DFT results

PBEsol0 gives MoAsBr (R3m) a calculated band-gap energy of 1.60 eV.

DFT-PBEsol predicts that HgMg7S6Te2 (P3m1) has a conduction-band effective mass of 0.21 mₑ.

DFT-PBEsol gives weberite-type Y3TaO7 (C2221) (+2% uniaxial strain along [010]) a mean atomic volume of 13.2 Å³ per atom. As measured, unstrained Y3TaO7 (C2221) has a volume of 13.17 Å³/atom (diffraction).

DFT-r2SCAN predicts that In4Ga3AlN8 (P3m1) (-1.5% biaxial strain in the (11-20) plane, other dimensions held) has an energy difference ΔE with respect to the unstrained lattice of 7.824 meV/atom and a mean in-plane stress (negative in compression) of -6.231 GPa.

DFT-PBE predicts that Pr2V3Cu9P7 (Pm) has a mean atomic volume of 14.3 Å³ per atom.

PBE+D3(BJ) gives HfPtSe4 (P2/m) a d_min(Hf–first shell) of 2.653 angstrom and a distance from hafnium to the furthest atom in its first coordination sphere of 2.672 angstrom.

DFT-HSE06 predicts that LaLuO3 (P3m1) (+1.6% biaxial strain in the (0001) plane, other dimensions held) has a calculated band-gap energy of 5.70 eV. Measurements on unstrained LaLuO3 (perovskite, Pnma) find an optical gap of 5.6 eV.

TASK gives BaCaTi2O6 (P4/mmm) (on the lattice of BaSrTi2O6) (remark: doubtful) a direction-averaged hole mass m_h (harmonic mean) of 1.076 mₑ.

rev-vdW-DF2 gives Sn3MoSe4Te4 (P3m1) a formation enthalpy of -0.10 eV/atom.

optB88-vdW predicts that WSi2 (Fm-3m) has a mean atomic volume of 17.3 Å³ per atom. As measured, WSi2 (I4/mmm) has a volume of 13.48 Å³/atom (diffraction).

MACE-MPA-0 (machine-learned potential) gives Mg3CuO4 (Pm-3m) an isotropic shear modulus μ (Hill approximation) of 97.94 GPa, a Hill Young's modulus E_H of 244.4 GPa, a c11 of 268.7 GPa, a c12 of 108.0 GPa, a c44 of 111.8 GPa and a Poisson's ratio (Voigt–Reuss–Hill average) of 0.248.

DFT-PBE predicts that ScTiN2 (Pmmn) has a formation enthalpy of -1.83 eV/atom.

revTPSS predicts that BaSrNI (R3m) has a calculated E_g^dir of 1.570 eV.

DFT-PBE gives SnGe2STe2 (Cm) (-1% uniaxial strain along [010]) a distance from tin to the furthest atom in its first coordination sphere of 3.376 angstrom and an avg. transverse strain ε_T of 0.346 %.

DFT-r2SCAN gives a sheet of NbW2S5Se (+3% uniaxial strain along a shortest lattice vector) a near-Fermi-level density of states (DOS, window half-width ≈ 0.2 eV) of 0.296 states/eV per atom.

RPBE predicts that MoCo (Pm-3m) has a near-Fermi-level density of states (DOS, window half-width ≈ 0.2 eV) of 1.219 states/eV per atom, a Fermi velocity averaged over the Fermi surface of 3.734 10⁵ m/s, a spin polarization near the Fermi level of -3.96 %, a largest on-site spin moment of 1.636 μB and an energy relative to the P4/mmm phase of 122.2 meV/atom.

PBE0@PBE gives cubic BaSnO3 (Pm-3m) (-1% uniaxial strain along [111]) a calculated band-gap energy of 3.36 eV. In experiments on unstrained BaSnO3 (perovskite, Pm-3m), the band gap is 3.1 eV.

DFT-PBEsol gives a sheet of Al2SeS (+0.75% biaxial strain in its plane) (remark: doubtful) a conduction band minimum below the vacuum level of 4.10 eV.

DFT-PBE predicts that HgZnTe2 (P3m1) has a mean atomic volume of 33.1 Å³ per atom.

DFT-PBEsol predicts that Ru4SiGe3 (Pm) (at 6 GPa) has a mean atomic volume of 13.8 Å³ per atom.

GW (G₀W₀@PBE) predicts that InAl2Sb3 (P3m1) (+1.5% uniaxial strain along [1-100], other dimensions held) has a calculated E_g^dir of 0.818 eV.

DFT-PBEsol predicts that Cu2SiO4 (I41/amd) (+1.5% uniaxial strain along [001]) has a mean atomic volume of 10.7 Å³ per atom.

PBE+D3(BJ) predicts that W2Mo2S7Se (Cm) (+2.4% biaxial strain in the (100) plane) has a mean atomic volume of 18.4 Å³ per atom.

DFT-PBE predicts that Ta2WCN2 (Amm2) (-3% uniaxial strain along [010]) has a near-Fermi-level density of states (DOS, window half-width ≈ 0.2 eV) of 0.138 states/eV per atom, an energy difference ΔE with respect to the unstrained lattice of 14.66 meV/atom and a tension-positive uniaxial stress of -13.61 GPa.

HSE06@PBE predicts that Ge2SnSiO8 (Pm) (+0.5% biaxial strain in the (001) plane) has a calculated E_g^dir of 3.521 eV.

DFT-PBE predicts that HfCo6Ge6 (P6/mmm) (-0.8% uniaxial strain along [1-100]) has a mean atomic volume of 13.2 Å³ per atom.

DFT (LDA) gives ZrW4C5 (P-6m2) a near-Fermi-level density of states (DOS, window half-width ≈ 0.2 eV) of 0.350 states/eV per atom.

HSE06@PBE predicts that CdZnTe2 (R3m) has a calculated band-gap energy of 1.31 eV.

PBE+rVV10L gives a sheet of P2Te2S (remark: doubtful: it includes the strain energy of another functional's geometry) a formation enthalpy of 0.13 eV/atom.

DFT (LDA) predicts that NaBaTiBiO6 (F-43m) has a calculated band-gap energy of 0.52 eV.

DFT-PBE gives Ru2B3 (P63/mmc) a formation enthalpy of -0.32 eV/atom.

DFT-HSE06 gives Cd2SSe (P3m1) a calculated E_g^dir of 1.783 eV.